crystal & symmetry & case & theory & remark & result & measured \\
\hline
Hf2Sn2S7Se & Cm & +2% uniaxial strain along [001] & DFT-r2SCAN & - & longest S bond length in the first coordination shell 2.662 Å; average lateral strain -0.468 % & - \\
Pt3SSe5 & P3m1 & - & MACE-MPA-0 (machine-learned potential) & doubtful: it includes the strain energy of another functional's geometry & formation energy -0.33 eV/atom & - \\
YB$_6$ & #221 & - & DFT-PBE & - & bulk modulus 171 GPa & bulk modulus = 165.9 GPa (cubic CaB6-type, 300 K, synchrotron X-ray diffraction in diamond anvil cell) \\
La$_2$FeAlO$_6$ & #225 & at 6 GPa & PBE+U & - & max. atomic spin moment m$_s$ 4.304 Bohr magnetons & - \\
LaLuO$_3$ & #167 & at 12 GPa & DFT-PBEsol & - & electron band mass 0.71 m_0 & - \\
Pb$_2$TiSnO$_6$ & #99 & - & revPBE & - & electron band mass 0.81 m_0 & - \\
LuNaSSe & #109 & - & r2SCAN+D3(BJ)-ATM & without LO-TO splitting & highest Γ-point phonon frequency 269 cm-1 & - \\
In$_2$NiAg & #216 & - & DFT-PBEsol & doubtful: the cell is unstable against strain in DFT & c$_{11}$ 81.74 GPa; c$_{12}$ 115.1 GPa; c$_{44}$ 34.55 GPa & - \\
W$_2$CO & #9 & at 6 GPa & DFT-PBEsol & - & N(E) within ~0.4 eV of E$_F$ 0.410 states/eV per atom & - \\
Mg$_3$Cd$_4$HgSe$_8$ & #6 & -2% biaxial strain in the (010) plane & DFT (LDA) & - & longest Se bond length in the first coordination shell 2.617 Å; relative change in the (010) interplanar spacing 2.392 % & - \\
lonsdaleite (C) & #194 & - & DFT (LDA) & - & hole effective mass (harmonic mean over directions) 0.464 m_0 & C (diamond, Fd-3m): hole mass = 0.75 m_e (300 K, density-of-states) \\
Au$_3$Pd & #59 & - & DFT-PBEsol & - & calculated E$_g$ 0.00 eV & - \\
dolomite-type CdMgC$_2$O$_6$ & #148 & - & DFT-PBEsol & - & static dielectric constant 8.0 & - \\
V$_3$PdCu$_3$Mg & #99 & +2.4% biaxial strain in the (001) plane & DFT-r2SCAN & doubtful: the average over energy may be far from the value at the Fermi level itself, and can even change the other way & N(E) within ~0.2 eV of E$_F$ 0.544 states/eV per atom & - \\
WCo$_2$Si & #225 & - & DFT-PBEsol & - & density ρ 11.54 g/cm3; ⟨d$_{NN}$⟩ 2.489 Å; lattice constant a 5.747 Å; average nearest-neighbor distance at the 8-coordinate W site 2.489 Å & - \\
Li2VNbO6 & R-3 & - & DFT-PBE & - & lowest zone-centre optic mode frequency (negative when imaginary) -345.3 cm-1 & - \\